| Formula | Symmetry | Functional | Result | experiment |
|---|---|---|---|---|
| K₂NbO₃(OH) | Cm, No. 8 | DFT-r2SCAN | average volume per atom 13.8 A^3/atom | - |
| nickeline (NiAs) | P63/mmc | DFT-r2SCAN | average volume per atom 14.1 A^3/atom | volume = 14.07 Å³/atom (diffraction) |
| KTaMoO₆ | Cmm2, No. 35 | DFT (LDA) | mass per unit volume 5.87 g/cc | - |
| Li₄TeO₅ | P1̄, No. 2 | DFT-r2SCAN | calculated bandgap 3.75 eV | - |
| YAuGe | P-6m2 | DFT-r2SCAN | lowest Drude plasma frequency in any crystal direction 1.35 eV; intraband plasma frequency maximised over crystal directions 1.79 eV; rms electron velocity at the Fermi level 5.14 10⁵ m/s; ρ0λ 108.6 10⁻¹⁶ Ω m²; resistivity–mean free path product along the most favorable axis 102.5 10⁻¹⁶ Ω m²; ρ0λ along the worst transport axis 123.2 10⁻¹⁶ Ω m² | - |
| KLiO | Cmce, No. 64 | DFT-HSE06 | average volume per atom 14.7 A^3/atom | - |
| chalcopyrite ZnGeAs₂ | I4̄2d, No. 122 | r2SCAN+rVV10 | enthalpy of formation -0.21 eV per atom | formation enthalpy = -73.2 kJ/mol, or -0.19 eV/atom |
| CaRhSb | Pnma, No. 62 | DFT-r2SCAN | magnetization M 0.00 Bohr magnetons per atom | - |